DFT results

crystal & space group & case & lab value & method & remark & result \\
\hline
CeNiAs & #194 & - & - & OFR2 & - & energy of formation -1.1 eV/atom \\
Nb$_2$Pd & #129 & constrained to the V$_2$Pd lattice & - & HSE & - & density of states within about 0.2 eV of the Fermi level 0.566 states/eV per atom \\
Rb$_2$HOBr & #11 & +1% strain along [001], no Poisson relaxation & - & GGA-PBEsol & - & lowest optical phonon at the zone centre (negative if imaginary) 32.93 cm⁻¹; mean electronic relative permittivity 2.597; long-wavelength refractive index (mean over directions) 1.611 \\
MgPb$_2$Br$_5$Cl & #8 & - & - & r²SCAN & - & mean electron mass 0.55 m_e \\
BeZnTe$_2$ & #26 & - & - & GGA-PBEsol & - & static permittivity 10 \\
KLaO2 & P63/mmc & - & - & HSE06+BSE & doubtful & binding energy of the lowest direct exciton 0.806 eV; energy of the lowest bright exciton 4.469 eV; refractive index at 589 nm with excitons 1.947 \\
ZrRuZn$_2$ & #123 & - & - & vdW-DF-cx & - & volume 16 Å³/atom \\
Al$_2$O$_3$ & #36 & biaxial ε$_∥$ = +3%, (001) plane & unstrained Al2O3 (R-3c): volume 8.47 Å³/atom (300 K, diffraction) & PET-OMat-S (machine-learned potential) & - & volume 14 Å³/atom \\
Ti$_4$MoNi & #123 & - & - & r²SCAN & - & density of states within about 0.4 eV of the Fermi level 1.336 states/eV per atom \\
NaPtPS$_4$ & #140 & pressure: 0.5 GPa & - & HSE & - & calculated band gap 2.6 eV \\
Cd$_2$HgBe$_2$Se$_5$ & #160 & - & - & r²SCAN & - & mean electron mass 0.12 m_e \\
Ag2AlBSe4 & I-4 & - & - & TASK & - & mean electron mass 0.19 m_e \\
Hf$_2$V$_3$Co & #166 & +2% axial strain in the [11$\bar{2}$0] direction & - & HSE & without LO-TO splitting & top optical phonon 333 cm-1 \\
Pr$_2$Sn$_2$O$_5$S$_2$ & #139 & - & - & r²SCAN & - & net moment 0.4 μB/atom \\
SrLaPd6Au4 & Immm & - & - & HISS & - & density of states within about 0.4 eV of the Fermi level 0.232 states/eV per atom \\
InGaZnO$_4$ & #160 & -4.5% axial strain in the [11$\bar{2}$0] direction & unstrained InGaZnO4 (R-3m): band gap 3.5 eV (single crystal) & HSE & - & calculated band gap 2.9 eV \\
NbCrCo & #74 & pressure: 3 GPa & - & GGA-PBEsol & without LO-TO splitting & top optical phonon 346 cm-1 \\
Sc2Zr2FeRuCo2 & I4mm & - & - & r²SCAN+rVV10 & - & energy of formation -0.3 eV/atom \\
ordered Sn$_{0.125}$Si$_{0.875}$ & #156 & biaxial ε$_∥$ = +3.6%, (0001) plane & - & PET-MAD-S 1.6 (machine-learned potential) & - & energy relative to the unstrained cell 30.03 meV/atom; mean in-plane stress, positive in tension 5.812 GPa \\
InSn & P4/mmm & at 3 GPa & - & optB88-vdW & - & density of states within about 0.2 eV of the Fermi level 0.525 states/eV per atom; mean Fermi velocity 11.04 10⁵ m/s \\
IrTaO4 & I41md & - & - & GGA-PBEsol & - & hole mass (harmonic mean over directions) 1.131 m_e; shear modulus (Hill average) 88.61 GPa; Young's modulus (Hill average) 239.4 GPa; elastic constant C11 562.1 GPa; elastic constant C12 37.44 GPa \\
Ir$_2$Hg$_5$ & #12 & - & - & r²SCAN & - & density 14.74 g/cm³; mean distance to the nearest neighbour 2.702 Å; lattice constant a 13.17 Å; lattice constant b 4.548 Å; lattice constant c 5.378 Å; β of the conventional cell 104.0 ° \\
Zn5S2SeTe2 & Cm & -2% biaxial strain in the (001) plane & - & LDA & - & calculated smallest direct gap 0.908 eV \\
Ti$_2$O & #63 & - & - & HISS & - & density of states within about 0.2 eV of the Fermi level 0.196 states/eV per atom \\
TaAu & #123 & - & - & rev-vdW-DF2 & - & calculated band gap 0.0 eV \\
ceria (CeO$_2$) & - & +2.4% axial strain in the [110] direction & - & r²SCAN & - & energy relative to the unstrained cell 3.646 meV/atom; uniaxial stress, positive in tension 3.868 GPa \\
AgHg$_2$AlS$_4$ & #121 & - & - & HSE & - & lowest optical phonon at the zone centre (negative if imaginary) 30.13 cm⁻¹ \\
AuAgCl$_6$ & #149 & shear strain of +1.12% between the [0001] and [1$\bar{1}$00] directions & - & r²SCAN & without LO-TO splitting & top optical phonon 304 cm-1 \\
gray Se & - & shear strain of +1.12% between the [0001] and [1$\bar{1}$00] directions & unstrained Se (P3221): highest zone-centre phonon 237 cm⁻¹ (Raman-active A1 mode) & rev-vdW-DF2 & without LO-TO splitting & top optical phonon 204 cm-1 \\
GeSi$_3$C$_3$Sn & #38 & - & - & GGA-PBEsol & - & volume 14 Å³/atom \\
monoclinic Ga2SeSTe & Cc, no. 9 & - & - & HISS & - & calculated band gap 3.2 eV \\
NbAu$_3$ & #194 & constrained to the NbPd$_3$ lattice & - & r²SCAN+SOC & - & calculated band gap 0.0 eV \\